[r²SCAN] La2Y2Si3 (P-6m2, hexagonal), at 1.5 GPa: volume = 30.8 Å³ per atom
[PET-OMAD-S (machine-learned potential)] Sn3PtS8 (R-3m, rhombohedral), (0001) in-plane biaxial strain of +1.6%: volume = 23.0 Å³ per atom
[LDA] Sb2B3As5 (Fmm2, orthorhombic), at 0.5 GPa: volume = 18.7 Å³ per atom
[MACE-MPA-0 (machine-learned potential)] ordered Sn0.5Ge2.5N4 (R-3m, rhombohedral), (11-20) in-plane biaxial strain of -2.4%: volume = 10.5 Å³ per atom
[GFN1-xTB (tight binding)] zincblende gallium(III) phosphide (F-43m, cubic): volume = 22.5 Å³ per atom [experiment: volume = 20.24 Å³/atom (diffraction)]
[PET-OMAD-S (machine-learned potential)] In5N2P2As (I-4m2, tetragonal): volume = 21.5 Å³ per atom
[optB88-vdW] TiNbAl2 (Fm-3m): volume = 16.5 Å³ per atom
[PBEsol] RuPt (R-3m, rhombohedral): volume = 14.2 Å³ per atom
[CHGNet 0.3.0 (machine-learned potential)] SnSi3O8 (Pmmm), +1% biaxial strain in the (001) plane: volume = 9.3 Å³ per atom
[PBEsol] ordered AlP0.5As0.5 (Ima2, orthorhombic): volume = 21.7 Å³ per atom
[PET-OMAD-S (machine-learned potential)] KAg2PS4 (I-42m, tetragonal): volume = 21.9 Å³ per atom [experiment: volume = 22.56 Å³/atom (diffraction)]
[PBEsol] LaBiAl2O6 (Fm-3m): volume = 10.7 Å³ per atom